First-principles data

M06-SX predicts that GaAl2N3 in P63mc (at 4 GPa) has a calculated band gap of 5.17 eV. When GaAl2N3 (alloy, P63mc) is measured, the band gap is 4.87 eV (film, optical transmittance and reflectance).
r2SCAN predicts that wurtzite SiGe in P63mc has a calculated band gap of 0.66 eV. In the lab, Si0.5Ge0.5 (alloy, amorphous) shows an optical gap of 1.43 eV (film, hydrogenated a-Si,Ge:H, about 50 at.% Ge, magnetron sputtered, Tauc plot).